Compound; Symmetry; System; Method; Result; experiment
triclinic Cs2C7N10; P1; -; r²SCAN+rVV10; enthalpy of formation -0.14 eV/atom; -
monoclinic Mg2Ag3; P2/m; -; DFT (r2SCAN); V/N 18.0 Å3/atom; -
CaGeO3; R-3; -; DFT (r2SCAN); "crystal density 4.61 g/cm³; E_hull (compound itself excluded from the hull) 83 meV/atom; cohesion energy 5.35 eV/atom"; CaGeO3 (perovskite, Pnma): density 5.17 g/cm³
hexagonal GdCo3Ni2; P6/mmm; -; DFT (r2SCAN); "highest magnetic moment on any atom 7.21 μB; net magnetization 0.20 T; magnitude of the spin polarisation P at the Fermi energy 74 %; energy of the lowest non-ferromagnetic order relative to the ferromagnetic state -45 meV per magnetic atom"; -
berlinite (AlPO4); P3121; -; diffusion Monte Carlo on cohesion (with LDA's fixed nodes, against r²SCAN); DMC correction to E_coh 0.04 eV/atom; -
monoclinic H2SO4; C2/c; -; r²SCAN+rVV10; "crystal density 2.24 g/cm³; E_hull (compound itself excluded from the hull) -31 meV/atom; cohesion energy 3.97 eV/atom"; -
Al3CrO6; P-1; -; r²SCAN+U; calculated minimum direct band gap 4.02 eV; -
cubic SrPtTe; F-43m; -; DFT-PBE; enthalpy of formation -0.89 eV/atom; -
rhombohedral Ni2FeTaO6; R3; -; a Pourbaix diagram (r²SCAN+U, with tabulated energies of ions and oxides); "maximum percentage of non-O, non-H atoms lost to dissolution or gas evolution at pH 14 from 0.6 to 1.5 V 25 %; volume ratio of oxygen-containing solid products to the parent phase at its least stable potential between 0.6 and 1.5 V at pH 14 1.2; max. ΔG_pbx (pH 14, 0.6 to 1.5 V) 0.09 eV/atom"; -
orthorhombic TlCuMn2Te4; Cmcm; -; r²SCAN+rVV10; "crystal density 7.05 g/cm³; E_hull (compound itself excluded from the hull) 78 meV/atom; cohesion energy 3.24 eV/atom; D(EF) 0.43 per eV per atom"; -
monoclinic SrScF5; C2/c; -; r²SCAN+rVV10; enthalpy of formation -4.24 eV/atom; -
monoclinic SrMnGeO5; C2/c; -; r²SCAN+U; "crystal density 5.07 g/cm³; E_hull (compound itself excluded from the hull) 12 meV/atom"; -
MgAl2SiAs4; I-4; -; DFT (r2SCAN); V/N 23.1 Å3/atom; -
cubic MnCu2Zn; Fm-3m; double counting: fixed, kelvin: 600; PBEsol+DMFT at 600 K with a fixed double counting; magnetic-ion character at the poorer band edge in DMFT, set to 0 if gapless or if a wide band determines the gap 0.0 %; -
tetragonal MnFe; P4/mmm; double counting: fixed, kelvin: 600; PBEsol+DMFT at 600 K with a fixed double counting, paramagnetic; "DMFT bandgap Eg in the PM phase 0.0 eV; largest long-time local moment (z component, paramagnetic DMFT) 3.0 μB; maximum DMFT instantaneous local moment √⟨m_z²⟩ 3.34 μB"; -
tetragonal RbMn2Sb2; I4/mmm; -; DFT (r2SCAN); "highest magnetic moment on any atom 4.10 μB; net magnetization 0.00 T; magnitude of the spin polarisation P at the Fermi energy 0.0 %; energy of the lowest non-ferromagnetic order relative to the ferromagnetic state -105 meV per magnetic atom"; -